Simulation summary

PBEsol gives monoclinic H2CdO2 (-2% uniaxial deformation along [100]) an average volume per atom of 9.8 Å³ per atom. Experiment gives unstrained H2CdO2 (Cm) a volume of 9.85 Å³/atom (diffraction).

rev-vdW-DF2 gives SbBN2 (space group P-3m1, #164) (remark: doubtful) an electron band mass of 1.14 m_e.

PET-OMat-S (machine-learned potential) predicts that GeC (space group Cm, #8) has an average volume per atom of 14.5 Å³ per atom.

PBE predicts that Ba2TiSnO6 (space group Pmm2, #25) (under biaxial strain of -1% in the (001) plane) has a lowest optical phonon frequency at Γ (imaginary shown as negative) of -181.6 1/cm, an average ε∞ of 5.132 and a direction-averaged n(0) of 2.265.

SevenNet-l3i5 (machine-learned potential) predicts that CoFe (space group P-6m2, #187) has an average volume per atom of 11.0 Å³ per atom. When CoFe (Pm-3m) is measured, the volume is 11.66 Å³/atom (diffraction).

HSE06 gives BaSrTi2O6 (space group Pmm2, #25) (pressurized to 9 GPa) a calculated Eg of 3.34 eV. As measured, BaSrTi2O6 (alloy, Pm-3m) has a band gap of 3.46 eV (film, optical absorption edge).

PET-MAD-S 1.6 (machine-learned potential) gives Hg2SSe (space group P3m1, #156) a C44 of 11.49 GPa, a Poisson's ratio (Voigt–Reuss–Hill average) of 0.376, an aggregate compressional wave velocity VP of 2.974 km s⁻¹, a transverse sound velocity vt of the polycrystalline aggregate of 1.324 km s⁻¹ and a θD^el of 146.6 K.

PBE+D3(BJ) gives Zn2SSe (space group P3m1, #156) (under biaxial strain of +0.5% in the (0001) plane) an average volume per atom of 21.7 Å³ per atom.